Calculated properties

NiS5Zn4 in I-4, tetragonal by HSE06 hybrid DFT => largest site-resolved magnetic moment 1.61 μ_B, saturation magnetic polarisation J_s 0.00 T, energy change from FM to the most stable non-FM ordering -1 meV per magnetic atom
LiO4Rh2 in P2/m, monoclinic by r2SCANh (remark: the magnetic order is undecided) => largest site-resolved magnetic moment 0.38 μ_B, saturation magnetic polarisation J_s 0.00 T
Ba2Bi3La2 in R-3m, rhombohedral by r2SCAN meta-GGA (remark: the magnetic order is undecided) => largest site-resolved magnetic moment 0.05 μ_B, saturation magnetic polarisation J_s 0.04 T
TaTe2 in R3m by r2SCAN+rVV10 => largest site-resolved magnetic moment 0.46 μ_B, saturation magnetic polarisation J_s 0.00 T, energy change from FM to the most stable non-FM ordering -13 meV per magnetic atom
CrNaO4Sn in Pmc21, orthorhombic by r2SCAN meta-GGA => largest site-resolved magnetic moment 2.45 μ_B, saturation magnetic polarisation J_s 0.00 T, energy change from FM to the most stable non-FM ordering -1 meV per magnetic atom
C3Ta2V in C2/m, monoclinic by r2SCAN meta-GGA => largest site-resolved magnetic moment 0.83 μ_B, saturation magnetic polarisation J_s 0.00 T, spin polarization ratio at the Fermi energy (absolute value) 0.00 %, energy change from FM to the most stable non-FM ordering -27 meV per magnetic atom
Ba2CsFO6Pu2 in Cmcm, orthorhombic by r2SCAN+rVV10 (remark: the magnetic order is undecided) => largest site-resolved magnetic moment 3.50 μ_B, saturation magnetic polarisation J_s 0.42 T, energy change from FM to the most stable non-FM ordering 0.0 meV per magnetic atom
As15Cu8O48Te in C2, monoclinic by r2SCAN meta-GGA (remark: the magnetic order is undecided) => largest site-resolved magnetic moment 0.68 μ_B, saturation magnetic polarisation J_s 0.11 T, spin polarization ratio at the Fermi energy (absolute value) 100 %, energy change from FM to the most stable non-FM ordering 4 meV per magnetic atom
NaGe10MoTe8Se4 in P3m1 by HSEsol => largest site-resolved magnetic moment 2.15 μ_B, saturation magnetic polarisation J_s 0.06 T
Bi2Fe4O9 in Pbam by r2SCAN+U => largest site-resolved magnetic moment 3.95 μ_B, saturation magnetic polarisation J_s 0.00 T, energy change from FM to the most stable non-FM ordering -191 meV per magnetic atom [lab value: ordered moment = 3.52 μB (single crystal, for Fe, 15 K, single-crystal neutron diffraction)]
NdFeSi in P4/nmm by r2SCAN+rVV10 (remark: 4f moments left out) => largest site-resolved magnetic moment 2.41 μ_B, saturation magnetic polarisation J_s 0.00 T, spin polarization ratio at the Fermi energy (absolute value) 0.00 %, energy change from FM to the most stable non-FM ordering -102 meV per magnetic atom [lab value: saturation moment per atom = 0.467 μB (PbFCl type)]
Co2Ge3TaO12 in Cmm2 by r2SCAN+U => largest site-resolved magnetic moment 0.92 μ_B, saturation magnetic polarisation J_s 0.00 T, energy change from FM to the most stable non-FM ordering -3 meV per magnetic atom